Calculated properties

BeSc2P2S (P-6m2), at 3 GPa | DFT (PBE) | mean atomic volume 20.4 Å³/atom
HfSi3C2Ge2 (P3m1), at 4 GPa | DFT (PBE) | mean atomic volume 14.6 Å³/atom
orthorhombic CdInGaO4 (Imma) | DFT (PBE) | mean atomic volume 13.2 Å³/atom
tetragonal ScGaN2 (P4/mmm), (100)-plane biaxial strain: +1% | DFT (PBE) | mean atomic volume 10.9 Å³/atom
rhombohedral zinc tin nitride (R3m), (0001)-plane biaxial strain: -2% | r2SCAN meta-GGA | mean atomic volume 13.3 Å³/atom
HfSnSSe3 (P3m1), at 4.5 GPa | PET-OMat-S+D3(BJ) (machine-learned potential) | mean atomic volume 22.0 Å³/atom
tetragonal Hf2GeSiO8 (I-4) | DFT-LDA | mean atomic volume 9.7 Å³/atom
rhombohedral ScTaP2Cl2 (R-3m) | DFT (PBE) | mean atomic volume 19.0 Å³/atom
rock-salt TiC (Fm-3m) | DFT-LDA | mean atomic volume 9.7 Å³/atom [lab value: volume 10.13 Å³/atom (diffraction)]
Ba2SnTiO6 (P4/mmm), +1.6% biaxial strain in the (001) plane | rigid-ion Morse (force field) | mean atomic volume 13.7 Å³/atom
orthorhombic hafnium titanate (Pmn2_1), at a pressure of 6 GPa | DFT (PBE) | mean atomic volume 11.4 Å³/atom
zinc-blende cadmium telluride, +3.6% strain applied along the [001] axis | Stillinger-Weber (force field) | mean atomic volume 34.9 Å³/atom [lab value: unstrained CdTe (F-43m): volume 34.01 Å³/atom (diffraction)]
fcc iron | r2SCAN meta-GGA (remark: not the ground state; doubtful) | mean atomic volume 12.2 Å³/atom [lab value: volume 11.58 Å³/atom (diffraction)]
hexagonal GST, +2% strain applied along the [11-20] axis | rev-vdW-DF2 | mean atomic volume 30.4 Å³/atom
VWN2 (Pmm2), at 2.5 GPa | DFT (PBEsol) | mean atomic volume 9.2 Å³/atom
rhombohedral indium fluoride (R-3c) | r2SCAN meta-GGA | mean atomic volume 14.8 Å³/atom [lab value: volume 15.19 Å³/atom (diffraction)]